First-principles data

CdAg (R-3m) by PBE => lattice constant a 4.780 Å, lattice constant c 5.895 Å, density 9.407 g/cm³, mean distance to the nearest neighbour 2.930 Å, mean distance from Cd to its 8 nearest neighbours 2.934 Å
AlBN2 (P3m1) by PET-OMat-S (machine-learned potential) => formation energy -0.98 eV/atom
Li2ZrTeO6 (R3), cadmium substituting for lithium (CdLi) (site 2 of 2), substitution level 1/8 by PBE => lattice constant a 5.314 Å, lattice constant c 14.07 Å, mean distance from the doped site to its 3 nearest neighbours 2.173 Å, change in volume per atom 3.864 %
Ga3AsPN (P21) by PBE0 (remark: doubtful: it includes the strain energy of another functional's geometry) => energy of mixing from Ga3P2N and Ga3As2N in the Cmc21 structure 2.673 meV/atom
Cd3SSeTe (P3m1) by HSEsol => computed widest gap near the Fermi level 0.590 eV, computed gap between filled and empty levels 0.590 eV
matlockite-type BaFCl (P4/nmm), neutral hydrogen in an interstitial position (H_i), supercell of 24 atoms by HSEsol => computed widest gap near the Fermi level 3.265 eV, computed gap between filled and empty levels 3.265 eV, net spin moment of the cell 1 μB, largest spin moment on one atom 0.683 μB
TiZrNTe2 (R3m) by LDA => density of states within about 0.2 eV of the Fermi level 0.368 states/eV per atom
SnGeSi4 (P-1), neutral Sn vacancy, 36-atom cell, from the pure elements by r2SCAN (remark: doubtful: it includes the strain energy of another functional's geometry) => formation energy 3.66 eV
HfS2, 2D sheet by PBE => electron affinity 5.11 eV
PdNi3(110) surface (Pmmm), 4.1 Å thick by WC => net magnetic moment 0.63 μB/atom
NiAl (R-3m), (11-20) surface, 9.5 Å film by PBEsol => mean distance to the nearest neighbour 2.438 Å, distance between the film's outermost nuclei 8.266 Å, shortest distance between two atoms 2.335 Å
Pb2STe(11-20) surface (R-3m), 4.4 Å thick by PBEsol => electron affinity 3.37 eV
CdO(110) surface (F-43m), 9.0 Å thick by PBEsol => computed smallest direct gap 0.485 eV; vs measured: bulk CdO (rock salt, Fm-3m): smallest direct gap = 2.3 eV
GaAl2PAs2(11-20) surface (P3m1), 5.9 Å thick by rev-vdW-DF2 (remark: doubtful: it includes the strain energy of another functional's geometry) => surface energy 0.92 J/m2
HfTe2 (P-3m1), Bi substituting for Te, under -2% of biaxial strain in the (0001) plane, 1 in 18 by r2SCAN+D3(BJ)-ATM => density of states within about 0.4 eV of the Fermi level 0.282 states/eV per atom
ZrSi2-type HfGe2(001) surface, 5.6 Å thick by PET-OMat-S (machine-learned potential) => surface energy 1.29 J/m2
CaV2O6 (C2/m), neutral O vacancy (site 2 of 3), 27-atom cell by PBEsol (remark: doubtful) => largest spin moment on one atom 1.290 μB
GeSi7 (Pm), neutral hydrogen in an interstitial position (H_i), 32-atom supercell, Ge-rich conditions by PET-MAD-S 1.6 (machine-learned potential) => formation energy 1.32 eV
WMoS4 (Pmmn), 2D sheet, 1 monolayer by LDA => electron affinity 4.27 eV
CsPbIBr2 (P4/mmm) by PBE => computed band gap 1.56 eV
NaAgSc2TeSe3 (Pmmm) by LDA => volume 21.3 Å³/atom
MgZn2O3 (Cm), neutral vacancy on the magnesium sublattice (VMg) (site 1 of 2), pure-element reservoirs, 36-atom supercell by PBEsol+D3 (remark: doubtful: it includes the strain energy of another functional's geometry) => formation energy 8.94 eV
PtCdGa (F-43m) by r2SCAN (remark: doubtful: it includes the strain energy of another functional's geometry) => energy of mixing from PtCd2 and PtGa2 in the Fm-3m structure 73.22 meV/atom
Sc3In (Pm-3m) by PBEsol => volume 22.1 Å³/atom; vs measured: Sc3In (P63/mmc): volume = 23.13 Å³/atom (diffraction)